Calculated properties

LDA run on AlPd₂Nb (#123) finished: volume = 14.5 Å³/atom
PBEsol run on WBa₂O₅ (#62), uniaxial strain ε = +3.6% along [100] finished: calculated smallest direct gap = 3.002 eV; vs experimental value: unstrained WBa2O5 (Pnma): band gap = 3.9 eV (powder, UV-vis diffuse reflectance)